Crystal & Symmetry & Case & Method & Remark & Result & measured \\
\hline
YSc5N6 & P2/m & neutral Sc vacancy (site 1 of 3), 24-atom cell & HSE06 & doubtful: the moment doesn't fit the electron count, so bands are partly filled on this k-mesh & computed widest gap in the density of states around E$_F$ 0.984 eV; computed HOMO-LUMO energy gap ΔE$_{HL}$ 0.000 eV; net magnetic moment of the simulation cell (spin only) 2.249 Bohr magnetons; max. atomic spin moment m$_s$ 0.279 Bohr magnetons & - \\
CeO$_6$Th$_2$ & Immm, orthorhombic & - & HSE06 & - & computed widest gap in the density of states around E$_F$ 3.578 eV; computed HOMO-LUMO energy gap ΔE$_{HL}$ 3.578 eV & - \\
Li2NbBiO6 & R-3 & - & HSE06@PBE & - & computed widest gap in the density of states around E$_F$ 2.689 eV; computed HOMO-LUMO energy gap ΔE$_{HL}$ 2.689 eV & - \\
AlAsGaSb & R3m, rhombohedral & - & r2SCAN & - & computed widest gap in the density of states around E$_F$ 0.803 eV; computed HOMO-LUMO energy gap ΔE$_{HL}$ 0.803 eV & - \\
CdSSe$_3$Zn$_3$ & R3m, rhombohedral & neutral vacant S site (Va$_{S}$), periodic cell with 32 atoms & PBEsol+D3(BJ) & - & computed widest gap in the density of states around E$_F$ 1.820 eV; computed HOMO-LUMO energy gap ΔE$_{HL}$ 1.820 eV & - \\
NbO$_8$TaY$_2$ & C2, monoclinic & neutral vacant O site (Va$_{O}$) (site 2 of 4), periodic cell with 24 atoms & PBE & - & computed widest gap in the density of states around E$_F$ 2.455 eV; computed HOMO-LUMO energy gap ΔE$_{HL}$ 0.937 eV & - \\
O$_4$SiSn & P2, monoclinic & - & r2SCAN & - & computed widest gap in the density of states around E$_F$ 3.331 eV; computed HOMO-LUMO energy gap ΔE$_{HL}$ 3.331 eV & - \\
Sb$_4$SeTe$_5$ & P-1, triclinic & - & HSE06@PBE & - & computed widest gap in the density of states around E$_F$ 0.535 eV; computed HOMO-LUMO energy gap ΔE$_{HL}$ 0.535 eV & - \\
2H-WSSe & P63mc & Nb substituting for W, 1 in 8 & GFN1-xTB (tight binding) & - & computed widest gap in the density of states around E$_F$ 1.181 eV; computed HOMO-LUMO energy gap ΔE$_{HL}$ 0.000 eV & WSSe (P3m1): optical gap = 1.9 eV (film, 1 layer, 0 K, photoluminescence) \\
Ge$_3$N$_8$Zr$_3$ & R-3m, rhombohedral & - & PBEsol & - & computed widest gap in the density of states around E$_F$ 1.137 eV; computed HOMO-LUMO energy gap ΔE$_{HL}$ 1.137 eV & - \\
β-N$_4$Si$_3$ & - & substitutional C on the N site (C$_{N}$) (site 2 of 2), 1-in-16 replacement & HSE06@PBE & - & computed widest gap in the density of states around E$_F$ 2.495 eV; computed HOMO-LUMO energy gap ΔE$_{HL}$ 1.679 eV; net magnetic moment of the simulation cell (spin only) 1 Bohr magnetons; max. atomic spin moment m$_s$ 0.227 Bohr magnetons & undoped N4Si3 (amorphous): band gap = 5.0 eV (stoichiometric) \\
H$_2$KO$_3$PTe & Cm, monoclinic & substitutional As on the P site (As$_{P}$), 1-in-4 replacement & HSE06@PBE & - & computed widest gap in the density of states around E$_F$ 3.095 eV; computed HOMO-LUMO energy gap ΔE$_{HL}$ 3.095 eV & - \\
In2AlN3 & Cmc21 & neutral Al interstitial, 36-atom cell & PBEsol & - & computed widest gap in the density of states around E$_F$ 0.665 eV; computed HOMO-LUMO energy gap ΔE$_{HL}$ 0.000 eV & - \\
Si & R-3m, rhombohedral & biaxially strained by +1% in the (111) plane & HSE06 & doubtful: the k-points may have missed a band edge, or a crossing of bands & computed widest gap in the density of states around E$_F$ 1.187 eV; computed HOMO-LUMO energy gap ΔE$_{HL}$ 1.187 eV & unstrained Si (diamond-type): band gap = 1.1 eV (indirect) \\
Al3PAs2 & P3m1 & neutral As-on-P antisite, 24-atom cell & HSE06@PBE & - & computed widest gap in the density of states around E$_F$ 1.980 eV; computed HOMO-LUMO energy gap ΔE$_{HL}$ 1.980 eV & - \\
AlBN$_2$ & P-4m2, tetragonal & biaxially strained by -1.2% in the (001) plane & HSE06@PBE & - & computed widest gap in the density of states around E$_F$ 4.574 eV; computed HOMO-LUMO energy gap ΔE$_{HL}$ 4.574 eV & - \\
GeO$_6$Si$_2$ & C2, monoclinic & neutral vacant Ge site (Va$_{Ge}$), periodic cell with 36 atoms & revTPSS & - & computed widest gap in the density of states around E$_F$ 3.431 eV; computed HOMO-LUMO energy gap ΔE$_{HL}$ 0.377 eV & - \\
O$_2$Si & C2, monoclinic & - & PBE0 & - & computed widest gap in the density of states around E$_F$ 8.280 eV; computed HOMO-LUMO energy gap ΔE$_{HL}$ 8.280 eV & O2Si (phase not stated): band gap = 9.0 eV (indirect) \\
WMoSe2Te2 & P3m1 & - & HSE06 & - & computed widest gap in the density of states around E$_F$ 1.149 eV; computed HOMO-LUMO energy gap ΔE$_{HL}$ 1.149 eV & - \\
HfS$_4$Zr & C2/m, monoclinic & - & HSE06 & - & computed widest gap in the density of states around E$_F$ 1.714 eV; computed HOMO-LUMO energy gap ΔE$_{HL}$ 1.714 eV & - \\
GaIn$_5$SSe$_5$ & P3m1, trigonal & neutral Se self-interstitial (Se$_{i}$), periodic cell with 36 atoms & HSE06@PBE & - & computed widest gap in the density of states around E$_F$ 0.948 eV; computed HOMO-LUMO energy gap ΔE$_{HL}$ 0.948 eV & - \\
FLi & - & - & HSE06@PBE & - & computed widest gap in the density of states around E$_F$ 11.05 eV; computed HOMO-LUMO energy gap ΔE$_{HL}$ 11.05 eV & band gap = 14.2 eV \\
Cd$_2$HgS$_2$Se & P3m1, trigonal & neutral vacant Se site (Va$_{Se}$), +1.6% biaxial strain in the (0001) plane of the ordered structure, 24-atom supercell & HSE06 & - & computed widest gap in the density of states around E$_F$ 1.838 eV; computed HOMO-LUMO energy gap ΔE$_{HL}$ 1.838 eV & - \\
MgS$_3$TeZn$_3$ & P3m1, trigonal & substitutional P on the Te site (P$_{Te}$), 1-in-4 replacement & PBEsol & doubtful: the moment doesn't fit the electron count, so bands are partly filled on this k-mesh & computed widest gap in the density of states around E$_F$ 0.476 eV; computed HOMO-LUMO energy gap ΔE$_{HL}$ 0.000 eV & - \\
InLiO$_2$ & R-3m, rhombohedral & substitutional N on the O site (N$_{O}$), 1-in-14 replacement & HSE06@PBE & doubtful & computed widest gap in the density of states around E$_F$ 1.792 eV & InLiO2 (I41/amd): optical gap = 4.0 eV (from a Tauc plot, at an unstated temperature, by diffuse reflectance, on a powder) \\
MoO$_6$W & P4/nmm, tetragonal & - & B3LYP & - & computed widest gap in the density of states around E$_F$ 1.618 eV; computed HOMO-LUMO energy gap ΔE$_{HL}$ 1.618 eV & - \\
AlGaN$_2$ & P3m1, trigonal & neutral vacant Ga site (Va$_{Ga}$) (site 3 of 3), periodic cell with 48 atoms & PBEsol & - & computed widest gap in the density of states around E$_F$ 1.114 eV; computed HOMO-LUMO energy gap ΔE$_{HL}$ 0.043 eV & - \\
rutile F$_2$Mg & P4$_2$/mnm, tetragonal & substitutional Au on the Mg site (Au$_{Mg}$), 1-in-8 replacement & HSE06@PBE & doubtful & computed widest gap in the density of states around E$_F$ 2.598 eV & undoped F2Mg (P42/mnm): band gap = 12.0 eV \\
ZnCr2O4 & I41/amd & F substituting for O, 1 in 16 & PBE0 & - & computed widest gap in the density of states around E$_F$ 2.866 eV; computed HOMO-LUMO energy gap ΔE$_{HL}$ 0.000 eV & - \\
CoNiO$_6$Ti$_2$ & R3, rhombohedral & neutral vacant Ti site (Va$_{Ti}$) (site 2 of 2), periodic cell with 40 atoms & PBE0 & not the ground state; doubtful & computed widest gap in the density of states around E$_F$ 3.160 eV & - \\
HfZrSi2O8 & I-4m2 & neutral Hf-on-Si antisite (site 2 of 2), 36-atom cell & PBEsol & - & computed widest gap in the density of states around E$_F$ 4.433 eV; computed HOMO-LUMO energy gap ΔE$_{HL}$ 4.433 eV & - \\
Cs$_2$Se$_3$Sn & C2/m, monoclinic & - & LDA & - & computed widest gap in the density of states around E$_F$ 1.591 eV; computed HOMO-LUMO energy gap ΔE$_{HL}$ 1.591 eV & - \\